SG4 predicts that SnSiGe₂ (P3m1, #156) (+4.5% uniaxial strain along [1-100]) (remark: doubtful: differences from other cells or methods may come from unequal k-meshes, smearings or other settings) has a lowest optical phonon frequency at Γ (imaginary shown as negative) of 31.94 1/cm.
B3LYP+SOC predicts that Mg₂Cd₅STe₆ (R3m, #160) (-1.2% biaxial strain in the (0001) plane) has a theoretical min. direct gap of 1.097 eV, a strain energy of 2.194 meV atom⁻¹ and an average in-plane stress (tensile positive) of -0.855 GPa.
PBEsol predicts that Ba₄LiZn₃Ge₄ (barium lithium zinc germanide) (I-42m, #121) has an elastic stiffness constant C33 of 42.25 GPa, an elastic stiffness constant C44 of 17.53 GPa, a Hill-averaged Poisson ratio of 0.228, a longitudinal wave speed c_L in a polycrystal of 3.288 km s⁻¹, a v_t (polycrystal) of 1.951 km s⁻¹ and a θ_D from the mean sound velocity of 218.3 K.
PET-OMAD-S (machine-learned potential) gives Ti4Pt4GeSi3 (I-42m) (remark: without LO-TO splitting) an ω_max(Γ) of 368 1/cm.
GW (G0W0 from r2SCAN) predicts that La₂O₃ (lanthanum oxide) (R-3c, #167) has a theoretical min. direct gap of 5.487 eV. Experimentally, La2O3 (C-form, Ia-3) has an optical gap of 5.6 eV (film, onset of strong absorption, UV absorption edge).
r2SCAN gives Ge₅Sn (Imm2, #44) a N(E) within ~0.2 eV of E_F of 0.009 states/eV per atom.
rVV10 gives α-Bi₂SeO₅ (+0.8% uniaxial strain along [001]) a volume per atom of 16.5 Å^3/atom. Measurements on unstrained Bi2SeO5 (Aem2) find a volume of 15.91 Å³/atom (293 K, diffraction).
LDA gives CsKPH (P3m1) (remark: doubtful: it relaxed to a cell whose proportions differ from the given one's by over 8%) a CBM effective mass of 0.32 m₀.
GAM predicts that Zr₂CoSi₂ (zirconium cobalt silicide) (C2/m, #12) (-2% uniaxial strain along [100]) has a volume per atom of 15.1 Å^3/atom.
BEEF-vdW predicts that Ga4NAs2Sb (I-4) (remark: without LO-TO splitting) has an ω_max(Γ) of 468 1/cm.
HSE03 gives In5N2PAs2 (R3m) a N(E) within ~0.2 eV of E_F of 0.070 states/eV per atom.
r2SCAN gives BaB₂GeO₆ (R-3, #148) (+1.5% uniaxial strain along [0001]) a strain energy of 0.632 meV atom⁻¹ and a σ (uniaxial, tension positive) of 1.191 GPa.